First-principles data

When orthorhombic SbNO (space group I2_12_12_1, no. 24) is calculated with r2SCAN+D3(BJ), the average electron effective mass is 0.46 m_e. When tetragonal CBrN (space group I4mm, no. 107) is calculated with SevenNet-0+D3(BJ) (machine-learned potential), the c11 is 3.00 GPa, the c12 is 6.09 GPa, the c13 is -2.61 GPa, the c33 is 100.2 GPa and the c44 is -2.07 GPa. We ran r2SCAN+rVV10 on trigonal Sn3Ti2SSe9 (space group P3m1, no. 156) and found that its ρ is 5.405 g/cm3, its average nearest-neighbor distance ⟨dNN⟩ is 2.634 Å, its cell parameter a is 3.715 Å, its lattice constant c is 30.71 Å and its mean bond length between the Ti site and its 6 nearest neighbours is 2.591 Å. When orthorhombic Ca3Y (space group Cmmm, no. 65) is calculated with WC, the theoretical band gap is 0.00 eV. When hexagonal RhGa2Al6 (space group P-62m, no. 189) is calculated with MACE-MPA-0 (machine-learned potential), the K0 is 83 GPa. We ran rev-vdW-DF2 on cubic hydrogen iodide (space group Fm-3m, no. 225) (under 1.5 GPa) and found that its DOS within ~0.2 eV of EF is 0.565 states/eV per atom and its average vF is 5.551 10⁵ m/s. We ran r2SCAN+rVV10 on hexagonal FGT (space group P6_3/mmc, no. 194) and found that its theoretical band gap is 0.00 eV. When orthorhombic In2AlGaP2As2 (space group Ima2, no. 46) is calculated with r2SCAN, the energy relative to the P2 ordering is 6.721 meV atom⁻¹. When Heusler UNi2In is calculated with BEEF-vdW, the wavenumber of the lowest-lying optical phonon at the Brillouin zone centre (negative if imaginary) is 51.39 1/cm. We ran SG4 on monoclinic CuMgAlSe3 (space group Cm, no. 8) and found that its average electron effective mass is 0.13 m_e. We ran r2SCAN on monoclinic KNiSbBr2Cl4 (space group C2, no. 5) (remark: doubtful) and found that its average electron effective mass is 4.33 m_e. When rhombohedral W6Cu7 (space group R-3m, no. 166) is calculated with r2SCAN, the c33 is 458.9 GPa, the c44 is 98.22 GPa, the polycrystalline Poisson's ratio ν (Hill average) is 0.357, the longitudinal sound speed in the polycrystalline material is 4.963 km/s, the speed of sound (shear waves, polycrystal) is 2.343 km/s and the θD from elastic constants is 331.9 K. When RbLiMoO4 (space group P31c) (+1% biaxial strain in the (0001) plane) is calculated with MACE-MPA-0+D3(BJ) (machine-learned potential), the strain energy is 0.664 meV atom⁻¹ and the average in-plane stress (σxx + σyy)/2 (tensile > 0) is 0.579 GPa. When hexagonal plutonium monosulfide (space group P6_3/mmc, no. 194) (atoms initially in the NiAs-type arrangement) is calculated with SOGGA, the DOS within ~0.2 eV of EF is 2.752 states/eV per atom, the average vF is 0.877 10⁵ m/s, the spin polarization near the Fermi level is 87.46 %, the largest single-site spin moment (m_max) is 5.342 μ_B and the total-energy difference E − E_Pm-3m is -24.66 meV atom⁻¹. We ran PET-OMat-S (machine-learned potential) on Co2AgCu2 (space group I4mm) and found that its formation energy per atom is 0.15 eV atom⁻¹. When La2Mg5Si3 (space group P4mm) is calculated with PET-MAD-S 1.6 (machine-learned potential) (remark: without LO-TO splitting), the highest-frequency Γ mode without LO–TO splitting is 379 1/cm. We ran r2SCAN on orthorhombic TaNb3W2Mo6 (space group Immm, no. 71) (under 6 GPa) and found that its cell parameter a is 4.512 Å, its b lattice parameter is 8.931 Å, its lattice constant c is 9.538 Å, its ρ is 12.12 g/cm3, its average nearest-neighbor distance ⟨dNN⟩ is 2.728 Å and its minimum distance from Nb to its nearest neighbors is 2.726 Å. We ran rVV10 on CH4N2Se (space group Pmc21) and found that its mean atomic volume is 11.8 A^3/atom. When trigonal ZrTi4S10 (space group P-3m1, no. 164) is calculated with HSE06+D3(BJ), the theoretical minimum direct energy gap is 1.218 eV. We ran OFR2 on cubic V6PdPt (space group Pm-3, no. 200) and found that its DOS within ~0.2 eV of EF is 1.448 states/eV per atom. We ran MACE-MPA-0 (machine-learned potential) on cubic NpAl2 (space group Fd-3m, no. 227) and found that its mean atomic volume is 19.2 A^3/atom. We ran HSE06 on TaCo (space group Pmma) and found that its theoretical band gap is 0.00 eV. When triclinic C18H10Cl2O2S2 (space group P-1, no. 2) (under 0.5 GPa) is calculated with r2SCAN+D4, the mean atomic volume is 10.7 A^3/atom. In experiments on C18H10Cl2O2S2 (P-1) at ambient pressure, the volume is 11.20 Å³/atom (130 K, diffraction). When Ca2PtAu (space group Amm2) (-1.2% uniaxial strain along [100]) is calculated with r2SCAN (remark: without LO-TO splitting), the highest-frequency Γ mode without LO–TO splitting is 206 1/cm.